compound & symmetry & system & functional & remark & result & lab value \\
\hline
BiNaO$_{3}$ & R3c & initial space group R3c & SevenNet-0 (machine-learned potential) & - & arithmetic mean of the Voigt and Reuss shear moduli 47.61 GPa; Hill-averaged Young's modulus 120.7 GPa; relative energy vs. the R$\bar{3}$c polymorph -12.46 meV atom⁻¹; Poisson's ratio (Hill) 0.268; longitudinal acoustic velocity (polycrystalline average) 4.744 km s⁻¹; transverse elastic wave velocity in the polycrystal 2.671 km s⁻¹ & - \\
W4S3Se5 & P3m1 & +3% biaxial strain in the (0001) plane & GFN1-xTB (tight binding) & - & elastic strain energy 20.64 meV atom⁻¹; average of the two in-plane principal stresses (tension taken as positive) 5.811 GPa & - \\
ZrHfGe$_{2}$O$_{8}$ & I$\bar{4}$m2 & - & MACE-MPA-0 (machine-learned potential) & without LO-TO splitting & highest Γ-point phonon frequency 851 cm-1 & - \\
GaTaO4 & Cmc21 & +2% biaxial strain in the (010) plane, other dimensions held & DFT (PBE) & - & calculated E$_{gap}$ 2.3 eV & unstrained GaTaO4 (P2/c): band gap = 4.61 eV (powder, diffuse reflectance) \\